Formula; Symmetry; System; Theory; Remark; Calculated E_gap [eV]; measured
hexagonal gallium(III) nitride(10-10) surface; -; slab thickness = 8.3 Å; PBEsol+D3(BJ); -; 1.7; bulk GaN (2H, P63mc): band gap 3.4 eV
niobium diarsenide(010) surface; C2/m; slab thickness = 6.8 Å; PBE; -; 0.0; bulk NbAs2 (C2/m): band gap 0 eV (a metal, no gap)
rubidium gold oxide (RbAuO2); Cmcm; (100) surface, slab thickness = 11.8 Å; PBE; -; 0.9; -
Bi2As2Se3Te3; -; 2D sheet; HSEsol; -; 1.4; -
KO3Br(11-20) surface; R3m; slab thickness = 18.1 Å; PBEsol; -; 4.1; -
niobium disilicide; -; slab model of the (0001) surface, ≈9 Å thick, Nb → V substitution at the outermost Nb sites; PBE; -; 0.0; -
Ga2InSb3; P3m1; (11-20) surface, 4.4 Å film; PBEsol; -; 1.0; -
NaBeAs; P63/mmc; (11-20) surface, 7.6 Å film; HSEsol; -; 2.3; -
antifluorite rubidium selenide(110) surface; Fm-3m; slab thickness = 5.7 Å; r2SCAN+D3(BJ)-ATM; -; 2.0; -
SiGeO4; I41md; -; HSE06@PBE; -; 5.0; -
Zn4TeSe2S; P-42m; -; PBEsol0; -; 2.5; -
Al5PAs4; Imm2; -; PBEsol; -; 1.3; -
Cd2SiGeO6; R-3; -; HSE06@PBE; -; 3.6; -
platinum nickel sulfide (Pt3NiS4); Pmmm; -; PBE; -; 0.0; -
Li2TaSbO6(11-20) surface; R-3; slab thickness = 7.8 Å; PW91; -; 2.1; -
Cd2SeS; Pmn21; -; HSE06@PBE; -; 1.5; -
Li2RuSb2; Cmcm; (010) surface, 14.0 Å film; LDA; -; 0.0; -
indium aluminum nitride (InAlN2); R-3m; (10-10) surface, slab thickness = 5.4 Å; HSE06; doubtful: the step to a band edge, which was taken from another method's bands, may not hold here; 0.0; Al0.5In0.5N (alloy, wurtzite, P63mc): optical gap 2.56 eV (film, sputtered on sapphire, degenerate n-type 10^20-10^21 cm-3, Burstein-Moss shifted)
strontium titanium tin oxide (Sr2TiSnO6); Fm-3m; -; LDA; -; 3.2; -
rucklidgeite (PbBi2Te4); -; 2D sheet, 2-layer stack; HSEsol; -; 1.0; PbBi2Te4 (R-3m): band gap 0.23 eV (an indirect gap, at 17 K, by angle-resolved photoemission, on a single crystal)
Ge2STe; Cm; (010) surface, 8.1 Å film; PBE; -; 1.0; -
HfSSe; Cm; 2D sheet, 2-layer stack; HSE06@PBE; -; 1.4; -
gallium aluminum indium oxide (GaAlIn2O6); R3; -; HSE06@PBE; -; 3.8; -
Na3LiSb2Nb2O12; R3; -; PBE+rVV10L; -; 2.5; -